Simulation summary

tetragonal Sr2TiSnO6 (No. 87) by DFT (PBEsol) => lattice constant a 5.577 Å, lattice constant c 8.024 Å, density 5.825 g/cm³, mean distance to the nearest neighbour 2.089 Å, shortest distance between two atoms 1.952 Å
CuAu-ordered Ga0.5Al0.5As (No. 115), Se_As defect, 1 in 16 by DFT (PBEsol) => lattice constant a 4.022 Å, lattice constant c 5.689 Å, mean distance from the doped site to its 4 nearest neighbours 2.552 Å, change in volume per atom 0.860 %
trigonal ordered W0.5Mo0.5N (No. 156), C_N defect (site 4 of 4), 1 in 16 by DFT (PBE) => lattice constant a 5.747 Å, lattice constant c 5.721 Å, mean distance from the doped site to its 6 nearest neighbours 2.167 Å, change in volume per atom 0.114 %
NaPdPSe4 (Fmmm) by DFT (PBEsol) => lattice constant a 10.55 Å, lattice constant b 10.55 Å, lattice constant c 12.99 Å
FeNiGeSi (P21) by DFT (PBE) => lattice constant a 4.549 Å, lattice constant b 4.602 Å, lattice constant c 4.571 Å, density 7.470 g/cm³, mean distance to the nearest neighbour 2.350 Å, β of the conventional cell 91.05 °
trigonal ordered Sn0.5Ge0.5 (No. 156), Si_Ge defect (next to 4 Ge), 1 in 12 by DFT (PBE) => lattice constant a 4.374 Å, lattice constant c 10.83 Å, mean distance from the doped site to its 4 nearest neighbours 2.544 Å, change in volume per atom -0.688 %
rhombohedral InAlS3 (No. 148), Cd_In defect, 25% Cd by DFT (PBE) => lattice constant a 6.349 Å, mean distance from the doped site to its 6 nearest neighbours 2.721 Å, change in volume per atom 0.274 %
SnSi3CGe3 (Cm), Bi substituting for Sn, 1 in 4 by DFT (PBE) => lattice constant a 7.830 Å, lattice constant b 7.720 Å, lattice constant c 6.550 Å, mean distance from the doped site to its nearest neighbour 2.473 Å, change in volume per atom 1.054 %
HfNi, (001) film, about 8 Å thick by DFT (PBEsol) => lattice constant a 3.214 Å, lattice constant b 9.703 Å, mean distance to the nearest neighbour 2.550 Å, height between the outermost atoms 5.932 Å
full-Heusler LiPd2Ge, Al_Ge defect, 12.5% Al by DFT (r2SCAN) => lattice constant a 6.022 Å, mean distance from the doped site to its 8 nearest neighbours 2.601 Å, change in volume per atom -0.266 %
monoclinic HfCl4 (No. 13) by PBE+D3(BJ) => lattice constant a 6.310 Å, lattice constant b 7.386 Å, lattice constant c 6.176 Å, density 3.900 g/cm³, mean distance to the nearest neighbour 2.376 Å, β of the conventional cell 108.6 ° [lab value: a = 6.327, b = 7.377, c = 6.2 Å (diffraction, on the paper's own axes), density 3.9 g/cm³]
monoclinic ordered Ga0.2Al0.8P (No. 8) by DFT (PBE) => lattice constant a 6.742 Å, lattice constant b 3.893 Å, lattice constant c 16.05 Å
rhombohedral MgInAlO4 (No. 160) by DFT (PBEsol) => lattice constant a 3.284 Å, lattice constant c 25.16 Å
cubic Zr4Co7Si6 (No. 229), Pt_Co defect (6-fold site), 1 in 14 by DFT (PBEsol) => lattice constant a 7.689 Å, mean distance from the doped site to its 6 nearest neighbours 2.561 Å, change in volume per atom 1.252 %
tetragonal ordered AlAs0.5P0.5 (No. 115) by DFT (PBE) => lattice constant a 3.975 Å, lattice constant c 5.623 Å
trigonal ZnAl2 (No. 164) by DFT (PBEsol) => lattice constant a 2.847 Å, lattice constant c 6.674 Å, density 4.232 g/cm³, mean distance to the nearest neighbour 2.745 Å, shortest distance between two atoms 2.745 Å
cubic AgAu7 (No. 225) by DFT (r2SCAN) => lattice constant a 8.241 Å
tetragonal ordered In0.5Al0.5N (No. 122) by DFT (LDA) => lattice constant a 4.665 Å, lattice constant c 9.144 Å
ScRuP (P-62m) by DFT (PBE) => lattice constant a 6.561 Å, lattice constant c 3.633 Å
orthorhombic TiNbSi2 (No. 71), Ta_Nb defect, 1 in 8 by DFT (PBE) => lattice constant a 3.569 Å, lattice constant b 4.551 Å, lattice constant c 7.533 Å, mean distance from the doped site to its 12 nearest neighbours 2.814 Å, change in volume per atom -0.021 %
orthorhombic ordered Sn0.5Ge1.5SiN4 (No. 44), Bi_Si defect, 1 in 4 by DFT (PBEsol) => lattice constant a 5.972 Å, lattice constant b 5.934 Å, lattice constant c 8.366 Å, mean distance from the doped site to its 6 nearest neighbours 2.246 Å, change in volume per atom 6.725 %
monoclinic Cd5HgS6 (No. 6) by DFT (r2SCAN) => lattice constant a 7.214 Å, lattice constant b 4.169 Å, lattice constant c 10.20 Å
tetragonal Ru2Al3 (No. 139), Zn_Al defect (next to 6 Al and 8 Ru), 1 in 15 by DFT (r2SCAN) => lattice constant a 3.084 Å, lattice constant c 14.22 Å, mean distance from the doped site to its 14 nearest neighbours 2.793 Å, change in volume per atom 0.109 %
rock-salt HfC by DFT (LDA) => lattice constant a 4.577 Å, density 13.20 g/cm³, mean distance to the nearest neighbour 2.288 Å, shortest distance between two atoms 2.288 Å [lab value: a = 4.64 Å, density 12.6 g/cm³ (NaCl type)]
trigonal In2GaAs3 (No. 156) by DFT (PBEsol) => lattice constant a 4.207 Å, lattice constant c 10.33 Å, density 5.498 g/cm³, mean distance to the nearest neighbour 2.546 Å, shortest distance between two atoms 2.463 Å
HfNbS4 (P-3m1), V substituting for Nb, 1 in 4 by PBE+D3(BJ) => lattice constant a 3.472 Å, lattice constant c 11.41 Å, mean distance from the doped site to its 6 nearest neighbours 2.438 Å, change in volume per atom -0.467 %
β-Ti3Au by DFT (r2SCAN) => lattice constant a 5.089 Å [lab value: a = 5.089 Å (A15)]
hexagonal VMoN2 (No. 194), Co_V defect, 1 in 8 by DFT (PBE) => lattice constant a 2.799 Å, lattice constant c 11.02 Å, mean distance from the doped site to its 6 nearest neighbours 2.121 Å, change in volume per atom 0.271 %
trigonal Co2NiSi6 (No. 164) by DFT (PBEsol) => lattice constant a 3.773 Å, lattice constant c 9.190 Å, density 5.058 g/cm³, mean distance to the nearest neighbour 2.282 Å, shortest distance between two atoms 2.262 Å
rhombohedral Ta3CN2 (No. 155) by DFT (r2SCAN) => lattice constant a 5.146 Å, lattice constant c 8.613 Å
hexagonal TiWSe4 (No. 187) by PBE+D3(BJ) => lattice constant a 3.353 Å, lattice constant c 12.57 Å, density 7.426 g/cm³, mean distance to the nearest neighbour 2.543 Å, mean distance from W to its 6 nearest neighbours 2.549 Å
rhombohedral Ti3Nb2C2N3 (No. 160), W_Nb defect (next to 3 C and 3 N), 25% W by DFT (PBE) => lattice constant a 3.057 Å, lattice constant c 37.99 Å, mean distance from the doped site to its 6 nearest neighbours 2.189 Å, change in volume per atom -0.654 %